Task: estimate the AM05 result for the (110) surface of Pd2AgSb [Fm-3m] (9.1 Å film) (remark: doubtful).
Answer: DOS within ~0.2 eV of E_F 0.480 states/eV per atom

Q: What does HSE06+D3(BJ) give for trigonal Ga7InS2Se6 [#156]?
A: The computed largest energy gap near the Fermi level is 1.767 eV and the computed E_gap (HOMO-LUMO) is 1.767 eV.

Q: What does r2SCAN meta-GGA give for the (110) face of monoclinic AuFeSb4 [#10] (6.3 Å slab)?
A: The WF is 4.5 eV.

Task: estimate the PBEsol+DMFT result for the (110) face of orthorhombic O4TiV [#20] (4.6 Å slab).
Answer: maximum long-time d-shell magnetic moment in the paramagnetic phase 0.899 μB and largest instantaneous d-electron local moment 1.578 μB

Task: estimate the DFT (PBEsol) result for a neutral Pd vacancy (site 1 of 2) in hexagonal HfPd6Sc [#194] (32 atoms/cell).
Answer: DOS within ~0.4 eV of E_F 0.453 states/eV per atom

Q: What does r2SCAN meta-GGA give for the (010) face of monoclinic MnS4TiV [#8] (6.5 Å slab) (remark: doubtful)?
A: The ionization energy is 4.9 eV.

Q: What does r2SCAN+SOC give for a neutral vanadium vacancy (site 2 of 3) in trigonal Mo2N6V3Zr [#156] (48-atom cell, μ_i = μ_i(pure element)) (remark: doubtful: it includes the strain energy of another functional's geometry)?
A: The E_form is 3.0 eV.

Task: estimate the DFT (PBEsol) result for the (110) face of cubic HgKTeTl [#216] (8.5 Å slab) (remark: doubtful: the cells may differ in a second way, such as a distortion that only some of them made, so their differences needn't come from the stated change).
Answer: surface formation energy 0.2 J/m2

Task: estimate the r2SCAN+rVV10 result for the (010) face of orthorhombic HgSe2Tl2 [#55] (17.1 Å slab).
Answer: CBM depth below vacuum 4.6 eV

Task: estimate the rVV10 result for Cl on the S site in rhombohedral AtLaS [#166] (1 of 8 replaced).
Answer: net magnetic moment of the simulation cell (spin only) 1 μB and maximum spin magnetic moment on a single atom 0.071 μB

Q: What does WC give for H6CoN2Cl2 [Imma]?
A: The maximum spin magnetic moment on a single atom is 0.859 μB.

Task: estimate the r2SCAN+D3(BJ) result for a 2D slab of monoclinic Ga2STe [#12] (1L nanosheet).
Answer: effective mass of electrons 0.22 m₀

Task: estimate the DFT (PBEsol) result for tetragonal Ag5Pt [#123].
Answer: volume 16 Å^3/atom

Task: estimate the r2SCAN+D3(BJ) result for O on the S site (2-fold site) in rhombohedral BNaS2 [#167] (1 of 24 replaced).
Answer: substitution energy -2.9 eV

Task: estimate the r2SCAN+SOC result for the (110) face of tetragonal Ir5Sc4Ti [#123] (4.4 Å slab).
Answer: WF 4.0 eV

Q: What does BEEF-vdW give for a neutral Ga-on-Ge antisite in La3Ga3Ge [Imm2] (35-atom cell)?
A: The DOS within ~0.4 eV of E_F is 0.807 states/eV per atom.

Task: estimate the HSE06 hybrid DFT result for the (100) surface of BaZn2AlSn [I4mm] (6.9 Å film).
Answer: WF 3.6 eV

Q: What does DFT (PBEsol) give for hexagonal La2NiPdSb2 [#187]?
A: The volume is 24 Å^3/atom.

Task: estimate the BLYP result for the (100) face of tetragonal Co3Si [#139] (7.1 Å slab).
Answer: net spin moment 0.8 μB per atom

Q: What does r2SCAN meta-GGA give for a neutral Ag vacancy (site 1 of 2) in rhombohedral Ag3GaY4 [#166] (32 atoms/cell)?
A: The DOS within ~0.4 eV of E_F is 0.753 states/eV per atom.

Task: estimate the HSE06 hybrid DFT result for a neutral Se vacancy (site 2 of 3) in Cd5ZnSe3Te3 [P3m1] (36-atom cell).
Answer: mean radial displacement of the defect's first coordination shell (positive outward) -0.384 Å and maximum atomic displacement in the host lattice 0.582 Å

Task: estimate the DFT (PBEsol) result for tetragonal AsGa2P [#123].
Answer: computed electronic band gap 0.0 eV
When AsGa2P (alloy, F-43m) is measured, the band gap is 2.0 eV (300 K).

Q: What does r2SCAN meta-GGA give for Cr on the Ni site (site 1 of 2) in tetragonal GeNi3S4 [#121] (1 of 12 replaced)?
A: The DOS within ~0.4 eV of E_F is 0.678 states/eV per atom, the electron spin polarization in an energy window around E_F is 13.76 % and the maximum spin magnetic moment on a single atom is 3.163 μB.

Q: What does MS1 give for tetragonal CrPd4 [#87] (remark: not the ground state)?
A: The computed electronic band gap is 0.0 eV.